First-principles data

| crystal | symmetry | case | theory | remark | result | expt. |
|---|---|---|---|---|---|---|
| stannite-type Cu₂ZnGeSe₄ | - | - | BEEF-vdW | - | computed widest DOS gap near the Fermi level E_F 0.340 eV; computed occupied-unoccupied gap 0.000 eV | Cu2ZnGeSe4 (phase not stated): band gap = 1.6 eV (direct) |
| La₄MnOS₆ | P6₃mc | neutral sulfur vacancy (V_{S}) (5-fold site), supercell of 24 atoms | DD-RSH-CAM | not the ground state; doubtful | computed widest DOS gap near the Fermi level E_F 1.944 eV | - |
| Ta₂VO₆ | P3̄1m | - | r2SCAN | - | computed widest DOS gap near the Fermi level E_F 0.744 eV; computed occupied-unoccupied gap 0.744 eV | - |
| Ba₂IrO₄ | P4/mmm | sulfur-for-oxygen substitution (S_{O}), 1 of 16 replaced | r2SCAN+rVV10 | not the ground state | computed widest DOS gap near the Fermi level E_F 0.314 eV; computed occupied-unoccupied gap 0.314 eV | Ba2IrO4 (I4/mmm): band gap = 0.11 eV (film, 295 K, optical absorption edge) |
| BaSr₃O₄ | Cmmm | lead-for-barium substitution (Pb_{Ba}), 1 of 4 replaced | r2SCAN | - | computed widest DOS gap near the Fermi level E_F 2.868 eV; computed occupied-unoccupied gap 2.868 eV | - |
| orthorhombic Cd₂SnO₄ | - | chromium-for-tin substitution (Cr_{Sn}), 1 of 4 replaced | r2SCAN | - | computed widest DOS gap near the Fermi level E_F 0.373 eV; computed occupied-unoccupied gap 0.373 eV | - |
| AgAlS₂ | R3̄m | copper-for-silver substitution (Cu_{Ag}), x_Cu = 25% | revM06 | - | computed widest DOS gap near the Fermi level E_F 4.072 eV; computed occupied-unoccupied gap 4.072 eV | undoped AgAlS2 (I-42d): band gap = 3.13 eV (single crystal, room-temperature gap) |
| HfZrS2Te2 | - | Sb substituting for Te in a sheet, 8.33% Sb | HSE06 | doubtful | computed widest DOS gap near the Fermi level E_F 0.270 eV; computed occupied-unoccupied gap 0.000 eV | - |
| SnS₂ | R3̄m | magnesium-for-tin substitution (Mg_{Sn}) (site 1 of 2), 1 of 12 replaced | r2SCAN+rVV10 | - | computed widest DOS gap near the Fermi level E_F 1.417 eV; computed occupied-unoccupied gap 0.000 eV | undoped SnS2 (2H polytype, hexagonal layered, P-3m1): band gap = 2.25 eV (single crystal, 300 K, FTIR optical absorption) |
| Mg₃Nb₆O₁₁ | P3̄m1 | - | HSEsol | - | computed widest DOS gap near the Fermi level E_F 1.174 eV; computed occupied-unoccupied gap 1.174 eV | - |
| FrTl₂F₇ | Cmmm | - | r2SCAN+rVV10 | - | computed widest DOS gap near the Fermi level E_F 2.536 eV; computed occupied-unoccupied gap 2.536 eV | - |
| SrSnGeO₅ | C2/c | - | HSE06 | - | computed widest DOS gap near the Fermi level E_F 4.348 eV; computed occupied-unoccupied gap 4.348 eV | - |
| Ni₂Mo₃O₈ | P6₃mc | neutral molybdenum vacancy (V_{Mo}), supercell of 26 atoms | HSE06 | - | computed widest DOS gap near the Fermi level E_F 1.685 eV; computed occupied-unoccupied gap 1.685 eV; M_tot per cell 8 μ_B; maximum local spin moment 1.744 μ_B | undoped Ni2Mo3O8 (polar hexagonal A2Mo3O8 (kamiokite type), P63mc): band gap = 1.7 eV (single crystal, optical transmittance) |
| Ga₄AlP₂As₃ | Imm2 | - | HLE16 | - | computed widest DOS gap near the Fermi level E_F 1.487 eV; computed occupied-unoccupied gap 1.487 eV | - |
| HgZn₃Te₄ | Pmn2₁ | - | DSH | - | computed widest DOS gap near the Fermi level E_F 1.878 eV; computed occupied-unoccupied gap 1.878 eV | - |
| Y₂Sc₃In₂N₇ | R3m | - | TASK | - | computed widest DOS gap near the Fermi level E_F 1.530 eV; computed occupied-unoccupied gap 1.530 eV | - |